DFT results

r2SCAN+rVV10 run on orthorhombic Hf5Pt4Bi in Pmmn finished: E_form = -0.98 eV/atom
r2SCAN run on hexagonal DyPtP in P-6m2 finished: volume per atom = 18.9 Å3/atom
PBE run on cubic Laves phase LaRh2(111) slab finished: surface energy per unit area = 1.44 J/m^2
r2SCAN run on LiSc4Ru3 in P4/mmm finished: computed electronic band gap = 0.00 eV
r2SCAN run on hexagonal Ti4WCuC4 in P-6m2 finished: ρ_calc = 7.21 g/cm^3, energy relative to the most stable decomposition products = 164 meV per atom, cohesive energy per atom = 6.73 eV/atom, Fermi-level density of states = 0.46 per eV per atom
r2SCAN run on Ruddlesden–Popper KLaTiO4 finished: volume per atom = 14.2 Å3/atom; vs experiment: volume = 14.20 Å³/atom (298 K, diffraction)
PBE run on trigonal Co3BeSi2 in P-3m1 finished: ρ_calc = 6.66 g/cm^3, energy relative to the most stable decomposition products = 56 meV per atom, cohesive energy per atom = 5.19 eV/atom, Fermi-level density of states = 0.39 per eV per atom
PBE run on orthorhombic BaTc4Si2 in Cmmm finished: computed electronic band gap = 0.00 eV